formula, space group, system, method, remark, highest zone-center phonon [cm-1], expt.
Ba2ScSbO6, P4/mmm, -, GGA-PBEsol, without LO-TO splitting, 704, -
LiCaMg2, P4/mmm, -, GGA-PBE, without LO-TO splitting, 295, -
AgCu3O2, R-3m, -, GGA-PBE, without LO-TO splitting, 601, -
zinc germanium nitride, R3m, at 3 GPa, GGA-PBEsol, without LO-TO splitting, 794, "ZnGeN2 (Pna21) at ambient pressure: highest zone-centre phonon 785.9 cm⁻¹ (single crystal, polarized micro-Raman)"